According to LDA+U, monoclinic Cd2 Cl1 I5 Mn1 (space group Cm) has a largest atomic spin magnetic moment of 4.549 μB. At the SevenNet-0+D3(BJ) (machine-learned potential) level, TlNbO4 (space group P2/c) shows a lowest zone-center optical phonon frequency (negative if imaginary) of 75.42 cm⁻¹. At the PET-OMat-S (machine-learned potential) level, CoAu3 (space group R-3m) shows a lowest zone-center optical phonon frequency (negative if imaginary) of 36.67 cm⁻¹. At the DFT-HSE06 level, monoclinic lanthanum yttrium selenide (LaYSe₄) (space group C2/m) shows a bulk modulus B of 58 GPa. At the DFT (LDA) level, monoclinic magnesium calcium iodide (Mg₂CaI₆) (space group C2/m) shows an average volume per atom of 34.1 Å3/atom. At the DFT-PBEsol level, trigonal cesium platinum carbide (Cs₂PtC₂) (space group P3̄m1) shows an average volume per atom of 28.0 Å3/atom. When it is measured, the volume is 28.71 Å³/atom (diffraction). According to HISS, tetragonal Nb₃W₂Al intermetallic (space group P4/mmm) has a D(E) averaged from about 0.2 eV below to about 0.2 eV above EF of 0.341 states/eV per atom. According to r²SCAN+rVV10, orthorhombic Ca₂AuNi₂ intermetallic (space group Immm) has a calculated band gap of 0.00 eV. At the LDA+SOC level, Na2BaS2 (space group I4/mmm) shows an orientationally averaged effective hole mass (harmonic average) of 0.638 m0. According to r²SCANh, trigonal ordered K₀.₅Na₀.₅AgTe (space group P3̄m1) has a calculated band gap of 1.44 eV. At the DFT-r2SCAN level, monoclinic In2 O7 Si2 (space group C2/m) shows a lowest zone-center optical phonon frequency (negative if imaginary) of 109.8 cm⁻¹. According to DFT-r2SCAN, orthorhombic scandium gallium arsenide (Sc₄GaAs₅) (space group Imm2) has a CBM effective mass of 1.68 m0.